Compound, Symmetry, System, experiment, Method, Remark, Result
rhombohedral MgCaP2Se6, R3, "atomically thin sheet, 3 layers", -, rVV10, -, energy of cleavage 0.3 J/m^2
monoclinic ordered Ga0.125Al0.875P0.875As0.125, Cm, "neutral phosphorus vacancy (site 7 of 7), 32-atom cell, from the pure elements", -, r2SCAN, -, defect formation enthalpy ΔHf 4.1 eV
Zr3SSe3Te2, P3m1, "Sb substituting for Te (site 1 of 2), 1 in 8", -, r²SCAN+D3(BJ), -, average DOS within approximately ±0.4 eV of the Fermi level 0.213 states/eV per atom
orthorhombic Ga2NP (110) surface, Pmc2_1, 9.1 Å film, -, PBEsol, -, surface energy σ 0.8 J/m^2
monoclinic Cu5Ni (100) surface, C2/m, 15.0 Å film, -, LDA, -, electron work function 4.5 eV
Ag2RhI6, R-3, -, -, LDA, doubtful: it includes the strain energy of another functional's geometry, E_f -0.5 eV per atom
TeS, C2, -, -, r²SCAN+D3(BJ), -, mass density 4.569 g cm⁻³; mean NN distance 2.447 Å; length of lattice vector a 12.81 Å; unit cell dimension b 4.450 Å; c-axis length 7.545 Å; β (conventional cell) 126.0 °
SrLa2Cu6, P6/mmm, -, -, PBEsol, -, V/N 20 Å³ per atom
tetragonal ordered Mg0.8Zn0.2Cu, P4/mmm, -, -, HSEsol, -, calculated band-gap energy 0.0 eV
hexagonal MoHfAs (10-10) surface, P-62m, 18.3 Å film, -, HSE06, -, calculated band-gap energy 0.0 eV
tetragonal Zn2CaSi2 (100) surface, I4/mmm, 6.3 Å film, -, r2SCAN, -, average DOS within approximately ±0.2 eV of the Fermi level 0.419 states/eV per atom
monoclinic PtCaGe (001) surface, P2_1/c, 13.9 Å film, -, HSE06, -, average DOS within approximately ±0.2 eV of the Fermi level 0.401 states/eV per atom
Ba2In2O5, C2/m, "Pb substituting for In, 1 in 8", -, r²SCAN+rVV10, doubtful: it includes the strain energy of another functional's geometry, energy of substitution 2.2 eV
orthorhombic Rh2Si, Pnma, "aluminum dopant on a silicon site, 1 in 8", -, r²SCAN+SOC, doubtful: it includes the strain energy of another functional's geometry, energy of substitution 0.2 eV
Rh4PdGa5, P4/mmm, "(101) surface, 11.6 Å film", -, LDA, doubtful: it includes the strain energy of another functional's geometry, surface energy σ 2.3 J/m^2
Hf2NbC3, P-3m1, "Zr substituting for Nb, 1 in 4", -, MACE-MPA-0 (machine-learned potential), -, energy of substitution -0.5 eV
monoclinic Ni2Co5 (001) surface, C2/m, 16.2 Å film, -, PBEsol, -, surface energy σ 3.0 J/m^2
Ca3Ag4Al7, P-1, "neutral Ag-on-Al antisite (6-fold site), 28-atom cell", -, r²SCAN+D3(BJ), -, average DOS within approximately ±0.4 eV of the Fermi level 0.335 states/eV per atom
triclinic Cu2CaSb2O4Se2, P-1, -, -, BEEF-vdW, -, average DOS within approximately ±0.4 eV of the Fermi level 0.375 states/eV per atom
tetragonal FeMoBaP2, I-4m2, -, -, PBEsol, -, incompressibility 89 GPa
Ga7P3As4, R3m, "neutral As-on-Ga antisite (site 1 of 7), 42-atom cell, from the pure elements", -, HSE06, doubtful: it includes the strain energy of another functional's geometry, defect formation enthalpy ΔHf 2.7 eV
monoclinic PdCoY4 (001) surface, C2/c, 7.6 Å film, -, HSE06, doubtful: it includes the strain energy of another functional's geometry, surface energy σ 1.0 J/m^2
tetragonal Zr2HfSc, P4/mmm, -, -, v2-sregTM, -, average DOS within approximately ±0.4 eV of the Fermi level 1.427 states/eV per atom
ordered MoS1.25Se0.5Te0.25, -, "chlorine dopant on a selenium site (site 2 of 2) in a sheet, 1 in 8", -, HSEsol, doubtful, electron affinity (EA) 3.7 eV
tetragonal H4NI, P4/nmm, -, -, DD-RSH-CAM, -, calculated largest eigenvalue gap in the neighborhood of the Fermi level 6.109 eV; calculated energy gap between occupied and unoccupied states 6.109 eV
rhombohedral SnCdRb2Cl6, R-3, -, -, r2SCAN, -, V/N 30 Å³ per atom
rhombohedral CaSrCsO6I, R3, -, -, HLE16, -, electron effective mass m* 1.64 m₀
tetragonal CuSrGe, I4_1md, -, -, r2SCAN, -, length of lattice vector a 4.340 Å; c-axis length 14.59 Å; mass density 5.409 g cm⁻³; mean NN distance 2.715 Å; shortest interatomic contact 2.454 Å
BaMgO2, P3121, -, -, LAK, -, E_f -2.9 eV per atom
alpha′-alane, -, "zinc dopant on an aluminum site (site 1 of 2), 1 in 18", "undoped AlH3 (R-3c): optical gap = 3.72 eV (powder, UV-vis diffuse reflectance absorption edge)", r2SCAN, -, calculated largest eigenvalue gap in the neighborhood of the Fermi level 2.799 eV; calculated energy gap between occupied and unoccupied states 0.152 eV
monoclinic Au2Ca3Sr4 (010) surface, C2/m, 4.1 Å film, -, r2SCAN, -, surface energy σ 0.4 J/m^2
orthorhombic Pd4Sr2GeAs3, C222, "sodium dopant on a strontium site, 1 in 6", -, HSE06, doubtful: it includes the strain energy of another functional's geometry, energy of substitution 2.1 eV